Task: estimate the HSE06 result for the (001) surface of Zn5TeSe4 [I-4m2] (ending in half a plane of Zn over Se, Zn, Se, Zn, Se, Zn and Te, from the bulk band edges).
Answer: ionization energy 5.7 eV

Q: What does HSE06 give for the (101) surface of LiSi2B [P42/nmc] (ending in Li over 2 Si, from the bulk band edges)?
A: The ionization energy is 4.2 eV.

Q: What does r2SCAN give for the (10-1) surface of titanite-type CaGe2O5 [C2/c] (ending in half a plane of GeO2 over O, from the bulk band edges)?
A: The ionization energy is 7.1 eV.

Task: estimate the r2SCAN result for the (110) surface plane of Ba₂InTaO₆ (barium indium tantalate) [Fm3̄m, cubic] (terminated by 2 O over Ba₂InTaO₂, from the bulk band edges).
Answer: ionization energy 6.3 eV

Q: What does r2SCAN+rVV10 give for the (110) surface of Cd8Te7Se [F-43m] (ending in Cd4Te3Se over Cd4Te4, from the bulk band edges)?
A: The ionization energy is 5.5 eV.

Task: estimate the r2SCAN+U result for the (100) surface plane of Al₇CoBi₄O₁₈ [P2, monoclinic] (terminated by Bi over AlO₂, from the bulk band edges).
Answer: ionization energy 5.1 eV

Task: estimate the HSE06 result for the (101̄0) surface plane of Ir₂CaP₂ [P3₂21, trigonal] (terminated by P over Ca, from the bulk band edges).
Answer: ionization energy 4.0 eV

Q: What does r2SCAN give for the (100) surface plane of CdMg₃O₄ [Pmn2₁, orthorhombic] (terminated by O over 2 Mg, from the bulk band edges)?
A: The ionization energy is 6.2 eV.

Q: What does HSE06 give for the (101̄) surface plane of NbGa₄O₈ [C2/m, monoclinic] (terminated by O over Ga, O and Ga, from the bulk band edges)?
A: The ionization energy is 4.8 eV.

Task: estimate the HSE06 result for the (010) surface plane of VS (vanadium monosulfide) [Cmcm, orthorhombic] (terminated by S over 2 V, from the bulk band edges).
Answer: ionization energy 6.0 eV

Task: estimate the r2SCAN result for the (0001) surface of SrRu2O6 [P63/mcm] (ending in half a plane of Sr over 3 O, from the bulk band edges).
Answer: ionization energy 3.7 eV

Q: What does HSE06 give for the (100) surface of orthorhombic Ba2SiO4 [Pnma] (ending in Ba over 3 O, Si and BaO, from the bulk band edges)?
A: The ionization energy is 6.0 eV.

Q: What does HSE06 give for the (110) surface plane of CoSrF₅ [C2/c, monoclinic] (terminated by F over F and Sr, from the bulk band edges)?
A: The ionization energy is 9.7 eV.

Q: What does HSE06 give for the (110) surface plane of IrPtSr₂O₆ [C2/m, monoclinic] (terminated by O over Sr, from the bulk band edges)?
A: The ionization energy is 5.7 eV.

Q: What does HSE06 give for the (011) surface plane of SrTiO₃ (strontium titanate) [Imma, orthorhombic] (terminated by O (out of SrO₂) over Ti, from the bulk band edges)?
A: The ionization energy is 8.1 eV.
As measured, SrTiO3 (cubic perovskite, Pm-3m) has an ionisation energy of 7.5 eV ((001) face, photoelectron spectroscopy).

Q: What does HSE06 give for the (021) surface plane of Sb₂Se₃ (antimony selenide) [P2₁/c, monoclinic] (terminated by 2 Se over Sb, from the bulk band edges)?
A: The ionization energy is 6.1 eV.
In experiments on Sb2Se3 (orthorhombic, Pbnm setting, Pnma), the ionisation energy is 5.13 eV ((100) face, XPS valence band edge and secondary electron cut-off).

Q: What does r2SCAN+U give for the (101̄4) surface plane of Ni₄MgO₈ [R3̄m, rhombohedral] (terminated by half a layer of Ni over 2 O, from the bulk band edges)?
A: The ionization energy is 6.8 eV.

Task: estimate the HSE06 result for the (100) surface plane of PbSe₃ [P2₁/m, monoclinic] (terminated by Se over Se and Pb, from the bulk band edges).
Answer: ionization energy 5.1 eV

Task: estimate the HSE06 result for the (001) surface of ZnIn2SnSb4 [I-42m] (ending in half a plane of Sb over ZnSn, from the bulk band edges).
Answer: ionization energy 4.9 eV

Task: estimate the HSE06 result for the (001) surface plane of AlIn₃N₄ [Cm, monoclinic] (terminated by half a layer of In over N, from the bulk band edges).
Answer: ionization energy 4.8 eV

Task: estimate the HSE06 result for the (101̄) surface plane of RuSnTe [P2₁/c, monoclinic] (terminated by Sn over Te, from the bulk band edges).
Answer: ionization energy 4.7 eV

Task: estimate the r2SCAN+rVV10 result for the (001) surface plane of Sb₄Se₃S₃ [Pmc2₁, orthorhombic] (terminated by S over Sb, from the bulk band edges).
Answer: ionization energy 5.6 eV

Task: estimate the HSE06 result for the (001) surface of Cu2CdSiSe4 [I-42m] (ending in half a plane of Cu over 2 Se, from the bulk band edges).
Answer: ionization energy 5.4 eV

Q: What does HSE06 give for the (331) surface of ceria (CeO2) [Fm-3m] (ending in O over Ce, from the bulk band edges)?
A: The ionization energy is 6.6 eV.
Experimentally, CeO2 (Fm-3m) has an ionisation energy of 7.7 eV (film, (111) face, photoelectron spectroscopy).

Task: estimate the HSE06 result for the (011̄2) surface plane of alpha-chromia (terminated by O over Cr, from the bulk band edges).
Answer: ionization energy 6.7 eV

Task: estimate the HSE06 result for the (011) surface plane of BiLa₃O₇ [Cmcm, orthorhombic] (terminated by O over 2 O, from the bulk band edges).
Answer: ionization energy 6.5 eV

Task: estimate the HSE06 result for the (110) surface plane of PtN₂ (platinum pernitride) [Pa3̄, cubic] (terminated by N over Pt (out of Pt₂N₂) and N, from the bulk band edges).
Answer: ionization energy 5.6 eV

Q: What does HSE06 give for the (310) surface of IrAs3 [Im-3] (ending in As over 2 Ir, from the bulk band edges)?
A: The ionization energy is 4.5 eV.

Task: estimate the r2SCAN+U result for the (01-12) surface of CrMoF6 [R-3] (ending in F over 2 F, from the bulk band edges).
Answer: ionization energy 8.6 eV

Q: What does r2SCAN+U give for the (010) surface plane of AlMnYO₅ [Pbam, orthorhombic] (terminated by half a layer of Y over half a layer of O, half a layer of O, half a layer of Y and Al, from the bulk band edges)?
A: The ionization energy is 5.8 eV.

Q: What does HSE06 give for the (010) surface plane of Mn₅Ba₆O₁₆ [Cmce, orthorhombic] (terminated by BaO (out of BaMnO) over MnO, 2 O, BaO, Mn (out of BaMnO) and BaO, from the bulk band edges)?
A: The ionization energy is 4.7 eV.

Q: What does r2SCAN give for the (111) surface plane of CdCu₂SiSeS₃ [Cm, monoclinic] (terminated by Cu over S, from the bulk band edges)?
A: The ionization energy is 5.3 eV.